Simulation summary

hexagonal S2 W1 (P6$_{3}$/mmc), ultrathin sheet, 5-layer by rVV10 => electron affinity 4.23 eV; vs experiment: S2 W1 (R3m): electron affinity = 3.62 eV (film, 1 layer, inverse photoemission with UPS)